{"formula": "monoclinic Ba2CoP3", "sg": "P2_1/c", "xc": "DFT-PBE", "formation energy [eV/atom]": -0.81}
{"formula": "ScInN2", "sg": "P3m1", "case": "+3.6% biaxial strain in the (0001) plane, other dimensions held", "xc": "DFT-HSE06", "theoretical band gap [eV]": 2.03}
{"formula": "monoclinic GaAlNP", "sg": "Cm", "xc": "MACE-MPA-0 (machine-learned potential)", "formation energy [eV/atom]": -0.59}
{"formula": "half-Heusler YAuSn", "xc": "rev-vdW-DF2", "longitudinal speed of sound in a polycrystal [km/s]": 3.974, "transverse speed of sound in a polycrystal [km/s]": 2.184, "elastic Debye temperature [K]": 246.8}
{"formula": "tetragonal BiOCl", "case": "at p = 6 GPa", "xc": "PET-MAD-S 1.6+D3(BJ) (machine-learned potential)", "volume [Å³/atom]": 17.1, "expt.": "BiOCl (P4/nmm) at ambient pressure: volume 18.49 Å³/atom (293 K, diffraction)"}
{"formula": "trigonal Pt4NiGe5", "sg": "P3m1", "xc": "DFT-PBE", "density [g/cm³]": 11.32, "mean distance to the nearest neighbour [Å]": 2.507, "lattice constant a [Å]": 3.932, "lattice constant c [Å]": 13.18, "mean distance from the Ge site to its first shell of neighbours [Å]": 2.629}
{"formula": "monoclinic W3MoSe2Te6", "sg": "Pm", "case": "+1% (001) biaxial strain, out-of-plane dimension fixed", "xc": "PBE+D3(BJ)", "mean distance to the nearest neighbour [Å]": 2.652, "shortest distance from Te to its first shell of neighbours [Å]": 2.689, "longest distance from Te to its first shell of neighbours [Å]": 2.839}
{"formula": "rhombohedral EuCu3Si7", "sg": "R-3c", "xc": "PBE+U", "lattice constant a [Å]": 7.860, "lattice constant c [Å]": 19.48}
{"formula": "tetragonal LuVCd", "sg": "I4mm", "xc": "AM05", "remark": "not the ground state; doubtful: it includes the strain energy of another functional's geometry", "formation energy [eV/atom]": 0.25}
{"formula": "cubic K2SeBr6", "sg": "Fm-3m", "case": "under uniaxial strain of -2% in the [110] direction", "xc": "DFT (LDA)", "energy relative to the unstrained cell [meV/atom]": 1.201, "uniaxial stress, positive in tension [GPa]": -0.666}
{"formula": "Na3H6TaO7", "sg": "R3", "case": "+0.8% biaxial strain in the (0001) plane", "xc": "DFT-HSE06", "theoretical band gap [eV]": 5.90}
{"formula": "tetragonal V3AgZn8", "sg": "P4/mmm", "xc": "DFT-PBEsol", "remark": "doubtful: it includes the strain energy of another functional's geometry", "formation energy [eV/atom]": 0.00}
{"formula": "rhombohedral Hf7CN6", "sg": "R-3m", "case": "(0001)-plane biaxial strain: -1%", "xc": "vdW-DF", "density of states within about 0.4 eV of the Fermi level [states/eV per atom]": 0.277}
{"formula": "tetragonal TaNbSe8", "sg": "P422", "case": "(001)-plane biaxial strain: +2.4%", "xc": "DFT-PBEsol", "density of states within about 0.2 eV of the Fermi level [states/eV per atom]": 0.267, "energy relative to the unstrained cell [meV/atom]": 10.08, "mean in-plane stress, positive in tension [GPa]": 2.937}
{"formula": "tetragonal SrAl2SnO6", "sg": "P4/mmm", "xc": "DFT-PBEsol", "remark": "doubtful", "density of states within about 0.2 eV of the Fermi level [states/eV per atom]": 0.200}
{"formula": "orthorhombic BaF2", "xc": "SevenNet-l3i5 (machine-learned potential)", "volume [Å³/atom]": 18.8, "expt.": "BaF2 (Fm-3m): volume 19.86 Å³/atom (diffraction)"}